Calculated properties

[DFT (PBEsol)] orthorhombic In4GaAsSb4 (space group #44): polycrystalline shear modulus in the Voigt-Reuss-Hill approximation = 22.74 GPa, Hill-averaged Young's modulus = 58.63 GPa, Voigt-Reuss-Hill Poisson ratio ν_VRH = 0.289, empirically predicted hardness HV = 3.433 GPa, aggregate compressional wave velocity VP = 3.684 km s⁻¹, polycrystalline shear wave velocity = 2.006 km s⁻¹
[SevenNet-0 (machine-learned potential)] orthorhombic Rb2BeO2 (space group #72): polycrystalline shear modulus in the Voigt-Reuss-Hill approximation = 10.48 GPa, Hill-averaged Young's modulus = 27.63 GPa, Voigt-Reuss-Hill Poisson ratio ν_VRH = 0.318, aggregate compressional wave velocity VP = 3.146 km s⁻¹, polycrystalline shear wave velocity = 1.624 km s⁻¹, Debye temperature from elastic constants = 207.7 K
[DFT (PBEsol)] tetragonal NbRu5Si4 (space group #123): polycrystalline shear modulus in the Voigt-Reuss-Hill approximation = 97.19 GPa, Hill-averaged Young's modulus = 260.4 GPa, elastic stiffness coefficient c11 = 498.2 GPa, elastic stiffness coefficient c12 = 147.9 GPa, elastic stiffness coefficient c13 = 177.8 GPa, elastic stiffness coefficient c33 = 438.7 GPa
[SevenNet-l3i5 (machine-learned potential)] tetragonal LaRu2Ga2B (space group #123): polycrystalline shear modulus in the Voigt-Reuss-Hill approximation = 50.45 GPa, Hill-averaged Young's modulus = 133.1 GPa, elastic stiffness coefficient c11 = 252.1 GPa, elastic stiffness coefficient c12 = 98.08 GPa, elastic stiffness coefficient c13 = 67.96 GPa, elastic stiffness coefficient c33 = 166.1 GPa
[PET-MAD-S 1.6 (machine-learned potential)] ZrTiMoPd (space group F-43m): polycrystalline shear modulus in the Voigt-Reuss-Hill approximation = 72.99 GPa, Hill-averaged Young's modulus = 187.7 GPa, elastic stiffness coefficient c11 = 247.7 GPa, elastic stiffness coefficient c12 = 95.45 GPa, elastic stiffness coefficient c44 = 70.98 GPa, Voigt-Reuss-Hill Poisson ratio ν_VRH = 0.286
[DFT (PBEsol)] AgAuZnGeTe4 (space group I-4): polycrystalline shear modulus in the Voigt-Reuss-Hill approximation = 18.46 GPa, Hill-averaged Young's modulus = 49.51 GPa, elastic stiffness coefficient c11 = 68.34 GPa, elastic stiffness coefficient c12 = 44.52 GPa, elastic stiffness coefficient c13 = 44.32 GPa, elastic stiffness coefficient c33 = 64.20 GPa
[DFT (PBEsol)] tetragonal Ba4Ga4Al3Si (space group #121): polycrystalline shear modulus in the Voigt-Reuss-Hill approximation = 19.97 GPa, Hill-averaged Young's modulus = 48.32 GPa, largest normal-mode wavenumber at the simulation cell's Brillouin-zone center = 266.0 cm⁻¹, Voigt-Reuss-Hill Poisson ratio ν_VRH = 0.210, aggregate compressional wave velocity VP = 3.342 km s⁻¹, polycrystalline shear wave velocity = 2.025 km s⁻¹
[PET-OMat-S (machine-learned potential)] rhombohedral SrPtGa2 (space group #166): polycrystalline shear modulus in the Voigt-Reuss-Hill approximation = 25.83 GPa, Hill-averaged Young's modulus = 68.06 GPa, elastic stiffness coefficient c11 = 130.9 GPa, elastic stiffness coefficient c12 = 64.11 GPa, elastic stiffness coefficient c13 = 27.96 GPa, elastic stiffness coefficient c33 = 84.76 GPa
[PET-MAD-S 1.6 (machine-learned potential)] monoclinic Sn4Si3Ge (space group #8): polycrystalline shear modulus in the Voigt-Reuss-Hill approximation = 31.77 GPa, Hill-averaged Young's modulus = 80.12 GPa, largest normal-mode wavenumber at the simulation cell's Brillouin-zone center = 431.4 cm⁻¹, ΔE_mix vs. P-6m2 SnGe and P-6m2 SnSi = 2.455 meV atom⁻¹, Voigt-Reuss-Hill Poisson ratio ν_VRH = 0.261, empirically predicted hardness HV = 4.797 GPa
[PET-OMAD-S (machine-learned potential)] cubic TaW2Ru (space group #216): polycrystalline shear modulus in the Voigt-Reuss-Hill approximation = 108.0 GPa, Hill-averaged Young's modulus = 286.3 GPa, elastic stiffness coefficient c11 = 392.7 GPa, elastic stiffness coefficient c12 = 214.3 GPa, elastic stiffness coefficient c44 = 122.7 GPa, Voigt-Reuss-Hill Poisson ratio ν_VRH = 0.326
[GFN1-xTB (tight binding)] SnSi5 (space group I-4m2): polycrystalline shear modulus in the Voigt-Reuss-Hill approximation = 36.87 GPa, Hill-averaged Young's modulus = 96.04 GPa, elastic stiffness coefficient c11 = 138.9 GPa, elastic stiffness coefficient c12 = 39.85 GPa, elastic stiffness coefficient c13 = 62.94 GPa, elastic stiffness coefficient c33 = 120.2 GPa
[DFT (PBEsol)] monoclinic Cu4Zr2Se5S (space group #8): polycrystalline shear modulus in the Voigt-Reuss-Hill approximation = 25.39 GPa, Hill-averaged Young's modulus = 66.51 GPa, largest normal-mode wavenumber at the simulation cell's Brillouin-zone center = 290.0 cm⁻¹, ΔE_mix vs. C2/m Cu2ZrS3 and C2/m Cu2ZrSe3 = 7.798 meV atom⁻¹, Voigt-Reuss-Hill Poisson ratio ν_VRH = 0.310, aggregate compressional wave velocity VP = 3.896 km s⁻¹
[PET-OMAD-S (machine-learned potential)] tetragonal AgGaSnS4 (space group #82): polycrystalline shear modulus in the Voigt-Reuss-Hill approximation = 17.86 GPa, Hill-averaged Young's modulus = 45.53 GPa, elastic stiffness coefficient c11 = 46.77 GPa, elastic stiffness coefficient c12 = 21.53 GPa, elastic stiffness coefficient c13 = 29.26 GPa, elastic stiffness coefficient c33 = 53.01 GPa
[PET-OMAD-S (machine-learned potential)] rhombohedral Sn4Ge3Si3 (space group #160): polycrystalline shear modulus in the Voigt-Reuss-Hill approximation = 23.06 GPa, Hill-averaged Young's modulus = 60.81 GPa, elastic stiffness coefficient c11 = 88.54 GPa, elastic stiffness coefficient c12 = 37.77 GPa, elastic stiffness coefficient c13 = 36.80 GPa, elastic stiffness coefficient c33 = 104.4 GPa
[SevenNet-0 (machine-learned potential)] Mg3HgO4 (space group Cmmm): polycrystalline shear modulus in the Voigt-Reuss-Hill approximation = 35.46 GPa, Hill-averaged Young's modulus = 98.74 GPa, Voigt-Reuss-Hill Poisson ratio ν_VRH = 0.392, aggregate compressional wave velocity VP = 5.659 km s⁻¹, polycrystalline shear wave velocity = 2.381 km s⁻¹, Debye temperature from elastic constants = 358.3 K
[PET-MAD-S 1.6 (machine-learned potential)] trigonal InGaAl4As6 (space group #156): polycrystalline shear modulus in the Voigt-Reuss-Hill approximation = 36.73 GPa, Hill-averaged Young's modulus = 92.92 GPa, elastic stiffness coefficient c11 = 119.3 GPa, elastic stiffness coefficient c12 = 45.36 GPa, elastic stiffness coefficient c13 = 30.36 GPa, elastic stiffness coefficient c33 = 141.8 GPa
[PET-OMat-S (machine-learned potential)] orthorhombic Fe3CoNi2Zn2N2 (space group #69): polycrystalline shear modulus in the Voigt-Reuss-Hill approximation = 77.67 GPa, Hill-averaged Young's modulus = 199.5 GPa, largest normal-mode wavenumber at the simulation cell's Brillouin-zone center = 690.7 cm⁻¹, Voigt-Reuss-Hill Poisson ratio ν_VRH = 0.285, aggregate compressional wave velocity VP = 5.778 km s⁻¹, polycrystalline shear wave velocity = 3.171 km s⁻¹
[PET-OMat-S (machine-learned potential)] orthorhombic ScAlO3 (scandium orthoaluminate) (space group #26): polycrystalline shear modulus in the Voigt-Reuss-Hill approximation = 84.13 GPa, Hill-averaged Young's modulus = 219.5 GPa, Voigt-Reuss-Hill Poisson ratio ν_VRH = 0.304, aggregate compressional wave velocity VP = 8.811 km s⁻¹, polycrystalline shear wave velocity = 4.674 km s⁻¹, Debye temperature from elastic constants = 713.8 K [measured: ScAlO3 (Pnma): transverse speed of sound = 4.86 km/s (polycrystal, bulk density 4.15 g/cm3); ScAlO3 (perovskite, Pnma): shear modulus = 140 GPa (isotropic aggregate value), longitudinal speed of sound = 10.08 km/s (isotropic aggregate value)]
[PET-OMat-S (machine-learned potential)] hexagonal BaPt4Au (space group #187): polycrystalline shear modulus in the Voigt-Reuss-Hill approximation = 59.14 GPa, Hill-averaged Young's modulus = 154.7 GPa, largest normal-mode wavenumber at the simulation cell's Brillouin-zone center = 188.5 cm⁻¹, ΔE_mix vs. P6/mmm BaPt5 and P6/mmm BaAu5 = -11.60 meV atom⁻¹, Voigt-Reuss-Hill Poisson ratio ν_VRH = 0.308, aggregate compressional wave velocity VP = 3.745 km s⁻¹
[DFT (PBEsol)] ScVO4 (space group P2/c): polycrystalline shear modulus in the Voigt-Reuss-Hill approximation = 60.84 GPa, Hill-averaged Young's modulus = 162.5 GPa, energy difference ΔE with respect to the I41/a phase = 19.98 meV atom⁻¹, Voigt-Reuss-Hill Poisson ratio ν_VRH = 0.336, aggregate compressional wave velocity VP = 7.481 km s⁻¹
[MACE-MPA-0 (machine-learned potential)] Ta2MoCu6Al3 (space group Cmmm): polycrystalline shear modulus in the Voigt-Reuss-Hill approximation = 58.48 GPa, Hill-averaged Young's modulus = 156.4 GPa, largest normal-mode wavenumber at the simulation cell's Brillouin-zone center = 309.1 cm⁻¹, ΔE_mix vs. P4/mmm TaCu2Al and P4/mmm MoCu2Al = -21.55 meV atom⁻¹, Voigt-Reuss-Hill Poisson ratio ν_VRH = 0.338, aggregate compressional wave velocity VP = 5.037 km s⁻¹
[PET-OMAD-S (machine-learned potential)] cubic Cu3Sn (space group #221): polycrystalline shear modulus in the Voigt-Reuss-Hill approximation = 34.51 GPa, Hill-averaged Young's modulus = 93.94 GPa, elastic stiffness coefficient c11 = 154.0 GPa, elastic stiffness coefficient c12 = 92.29 GPa, elastic stiffness coefficient c44 = 37.18 GPa, largest normal-mode wavenumber at the simulation cell's Brillouin-zone center = 221.8 cm⁻¹ [measured: Cu3Sn (Pmmn): shear modulus = 41.69 GPa (293 K, from Young's modulus and Poisson's ratio measured in compression); Cu3Sn (phase not stated): Young's modulus = 134 GPa]
[DFT (PBEsol)] GaAlNP (space group P3m1): polycrystalline shear modulus in the Voigt-Reuss-Hill approximation = 58.97 GPa, Hill-averaged Young's modulus = 151.0 GPa, elastic stiffness coefficient c11 = 187.1 GPa, elastic stiffness coefficient c12 = 71.07 GPa, elastic stiffness coefficient c13 = 68.98 GPa, elastic stiffness coefficient c33 = 244.9 GPa
[PET-OMat-S (machine-learned potential)] monoclinic Ca3VO4 (space group #13): polycrystalline shear modulus in the Voigt-Reuss-Hill approximation = 78.93 GPa, Hill-averaged Young's modulus = 192.7 GPa, Voigt-Reuss-Hill Poisson ratio ν_VRH = 0.221, aggregate compressional wave velocity VP = 7.704 km s⁻¹, polycrystalline shear wave velocity = 4.612 km s⁻¹, Debye temperature from elastic constants = 643.6 K